First-principles data

crystal  space group  case  method  result  measured
tetragonal CaWO4  I41/a  under 6 GPa pressure  MS2  calculated lowest direct bandgap 4.469 eV  -
monoclinic CsInSe2  C2/c  -  evGW@r²SCAN  calculated lowest direct bandgap 4.009 eV  -
Li2SnO3  Cmmm  -1.2% uniaxial strain along [100]  DSH  calculated lowest direct bandgap 6.104 eV  -
rhombohedral ZnSe  R3m  -  r²SCAN+D3(BJ)  calculated lowest direct bandgap 1.907 eV  ZnSe (zincblende, F-43m): band gap 2.7 eV (298 K)
In2Ga3BP6  Pmm2  -  PBE0+SOC  calculated lowest direct bandgap 1.786 eV  -
Ag2ZnO4  I41/a  -  r²SCAN+D3(BJ)-ATM  calculated lowest direct bandgap 1.112 eV  -
orthorhombic ZrPbO4  Cmmm  -  DFT (LDA)  calculated lowest direct bandgap 0.820 eV  -
rhombohedral Al5P2AsSb2  R3m  -  DFT-r2SCAN  calculated lowest direct bandgap 0.917 eV  -
orthorhombic HfGeO4  Pmn21  -  AM05  calculated lowest direct bandgap 2.433 eV  -
rhombohedral Pb2Zn3S2Se3  R3m  with the lattice vectors of Hg2Zn3S2Se3  TASK  calculated lowest direct bandgap 2.197 eV  -
rhombohedral Mg2Zn3S3Te2  R3m  +2% axial strain in the [1-100] direction  AM05  calculated lowest direct bandgap 0.671 eV  -
monoclinic CuAlSTe  Cc  +1% (001) biaxial strain  evGW@r²SCAN  calculated lowest direct bandgap 2.250 eV  -
β-CuCNS  P63mc  +0.5% (10-10) biaxial strain  DFT-HSE06  calculated lowest direct bandgap 3.677 eV  CuCNS (rhombohedral beta-CuCNS, R3m): smallest direct gap 3.84 eV (film, UV-vis absorption)
NiAs-type MgSe  -  -  HSE12  calculated lowest direct bandgap 3.800 eV  MgSe (zinc blende, F-43m): band gap 4.05 eV (300 K)
tetragonal HgIn2Se4  P-42m  -  DFT-HSE06  calculated lowest direct bandgap 1.466 eV  HgIn2Se4 (I-4): band gap 1.45 eV
cubic NO2  -  -  HSE06+D3(BJ)  calculated lowest direct bandgap 4.597 eV  -
monoclinic SrCa2PbTeSe3  Pm  -  vdW-DF3-opt1  calculated lowest direct bandgap 2.054 eV  -
monoclinic Sc2SiGeO7  Cm  -2.25% (001) biaxial strain  DFT (LDA)  calculated lowest direct bandgap 4.623 eV  -
hexagonal KInO2  P63/mmc  +2% (11-20) biaxial strain  DSH  calculated lowest direct bandgap 5.044 eV  -
rhombohedral RbNbCl6  R-3  under 8 GPa pressure  WC  calculated lowest direct bandgap 2.087 eV  -
trigonal InGa2AlP4  P3m1  with the lattice vectors of InGa2AlAs4  DFT-HSE06  calculated lowest direct bandgap 1.475 eV  -
SnSiO4  I-4  at 10 GPa  DSH  calculated lowest direct bandgap 6.619 eV  -
wolframite-type InVO4  P2/c  -  HSE12s  calculated lowest direct bandgap 3.329 eV  -
hexagonal RbCdSb  P63/mmc  with the lattice vectors of CsCdSb  LC-ωPBE  calculated lowest direct bandgap 4.694 eV  -
Ba2ZrPbO6  Fm-3m  +1% uniaxial strain along [111], other dimensions held  MS0  calculated lowest direct bandgap 2.465 eV  -
Cs2Ac2SeS3  Pm  -0.8% uniaxial strain along [100]  r²SCAN+D4  calculated lowest direct bandgap 2.921 eV  -
GaAl3N4  P3m1  +1.5% uniaxial strain along [0001], other dimensions held  TASK  calculated lowest direct bandgap 4.557 eV  Al0.75Ga0.25N (alloy, wurtzite, P63mc): band gap 5.25 eV (film, 300 K, deep-UV photoluminescence)
GaRhF6  R-3  on the lattice of InRhF6  r²SCAN0  calculated lowest direct bandgap 4.994 eV  -
Mg3Hg4S5Se2  R3m  -  DFT-HSE06  calculated lowest direct bandgap 1.105 eV  -
tetragonal Mg2AgInSe4  I-42m  -0.75% (100) biaxial strain  DFT-HSE06  calculated lowest direct bandgap 2.179 eV; E_strain 0.429 meV atom⁻¹; half-trace of the in-plane stress tensor (compression negative) -0.339 GPa  -
orthorhombic ScYN2  Pmmn  -  DFT-HSE06  calculated lowest direct bandgap 1.017 eV  -
marcasite FeS2  -  -0.75% (001) biaxial strain  DFT-HSE06  calculated lowest direct bandgap 3.047 eV  -